DFT results

hexagonal O₃Y₂ in P3̄m1 was studied in r2SCAN meta-GGA, where its volume equals 13.5 Å³ per atom. Experimentally, O3Y2 (Ia-3) has a volume of 14.87 Å³/atom (diffraction).
AsSe₃Si in R3̄ was studied in r2SCAN+rVV10, where its volume equals 25.8 Å³ per atom.
Cl₆LiRb₂Sb in Fm3̄m was studied in r2SCAN meta-GGA, where its volume equals 28.0 Å³ per atom.
Within r2SCAN meta-GGA, AsLiMg in P4/nmm is found to have a volume of 20.4 Å³ per atom.
Within r2SCAN+U, F₂OV in Cc is found to have a volume of 12.6 Å³ per atom.
Within r2SCAN meta-GGA, Na₂O₉Te₄ in P1̄ is found to have a volume of 15.6 Å³ per atom. When Na2O9Te4 (Pccn) is measured, the volume is 15.48 Å³/atom (298 K, diffraction).
Ta2VRu in Fm-3m was studied in r2SCAN meta-GGA, where its volume equals 15.6 Å³ per atom.
Al₃MnPd₄ in R3̄m was studied in r2SCAN meta-GGA, where its volume equals 14.4 Å³ per atom.
CsH₂KO₂ in I4/mcm was studied in r2SCAN+rVV10, where its volume equals 16.3 Å³ per atom.
Ti5Si3 in P63/mcm was studied in r2SCAN meta-GGA, where its volume equals 15.3 Å³ per atom. Measurements on it find a volume of 15.57 Å³/atom (diffraction).
ilmenite-type MnO₃Sn was studied in r2SCAN meta-GGA, where its volume equals 12.0 Å³ per atom. When it is measured, the volume is 12.02 Å³/atom (diffraction).
Within r2SCAN+rVV10, Cd₂Mg₂SeTe₃ in Cm is found to have a volume of 32.1 Å³ per atom.
Within r2SCAN+rVV10, AgIrO₈S₂ in C2/m is found to have a volume of 12.2 Å³ per atom.
Within r2SCAN meta-GGA, EuSnI4 in P2/m is found to have a volume of 45.0 Å³ per atom.
Within r2SCAN+rVV10, ordered Hg₀.₇₅Cd₀.₂₅S in P4̄3m is found to have a volume of 25.5 Å³ per atom.
Nb₂PdSe₆ in C2/m was studied in r2SCAN meta-GGA, where its volume equals 23.4 Å³ per atom.
Cd₃Ti₄ in I4/mmm was studied in r2SCAN meta-GGA, where its volume equals 18.5 Å³ per atom.
AlAu₂Zr in Fm3̄m was studied in r2SCAN meta-GGA, where its volume equals 18.1 Å³ per atom.
CaLaO2(O2) in Cm was studied in r2SCAN+rVV10, where its volume equals 15.1 Å³ per atom.
MnSn₂ in I4/mcm was studied in r2SCAN meta-GGA, where its volume equals 21.1 Å³ per atom. Experiment gives it a volume of 20.13 Å³/atom (diffraction).
Within r2SCAN meta-GGA, RbSrBr3 in Cmcm is found to have a volume of 37.3 Å³ per atom.
Within r2SCAN meta-GGA, O₁₅Pd₂V₈ in C2/c is found to have a volume of 10.3 Å³ per atom.
Al₂CoMn in I4/mmm was studied in r2SCAN meta-GGA, where its volume equals 12.5 Å³ per atom.
Mg15HgIn4 in P4/mmm was studied in r2SCAN meta-GGA, where its volume equals 21.8 Å³ per atom.
Within r2SCAN meta-GGA, Co₂Mn₃ in P4₁32 is found to have a volume of 12.9 Å³ per atom.
Within r2SCAN meta-GGA, B₂K₂S₇ in C2/c is found to have a volume of 23.0 Å³ per atom. In experiments on it, the volume is 22.50 Å³/atom (diffraction).
O₉V₄Zn₂ in C2/c was studied in r2SCAN+U, where its volume equals 10.3 Å³ per atom.
Within r2SCAN meta-GGA, Co₂₃Zr₆ in Fm3̄m is found to have a volume of 13.1 Å³ per atom. In the lab, it shows a volume of 13.17 Å³/atom (diffraction).
B₂Ba₄N₄O in Cmce was studied in r2SCAN meta-GGA, where its volume equals 19.2 Å³ per atom. Experiment gives it a volume of 19.11 Å³/atom (diffraction).
Within r2SCAN meta-GGA, chalcopyrite AgAlSe₂ in I4̄2d is found to have a volume of 24.6 Å³ per atom. In experiments on it, the volume is 23.83 Å³/atom (diffraction).
Within r2SCAN meta-GGA, Ba₄F₆O in P4̄2m is found to have a volume of 21.4 Å³ per atom.
Within HSE06 hybrid DFT, AlN₃SiSr in P2₁ is found to have a volume of 12.2 Å³ per atom.